| Formula | Space group | experimental value | Theory | Volume [Å³/atom] |
|---|---|---|---|---|
| monoclinic CrP4 | C2/c | - | DFT (PBEsol) | 14.5 |
| monoclinic Cu2Ge3O8 | C2/m | - | DFT (r2SCAN) | 10.3 |
| cubic TlUF6 | Fm-3m | - | r²SCAN+rVV10 | 28.1 |
| tetragonal SrCu4Sn2 | I4/mcm | - | DFT (r2SCAN) | 18.5 |
| hexagonal CsSc(SeO3)2 | P63mc | CsSc(SeO3)2 (Pnma): volume = 17.12 Å³/atom (298 K, diffraction) | r²SCAN+rVV10 | 16.9 |
| miassite (Rh17S15) | - | - | DFT (r2SCAN) | 15.4 |
| cubic Er2CdS4 | Fd-3m | volume = 24.42 Å³/atom (diffraction) | r²SCAN+rVV10 | 24.5 |
| cubic ordered Mg0.75Zn0.25S | P-43m | - | DFT (r2SCAN) | 21.8 |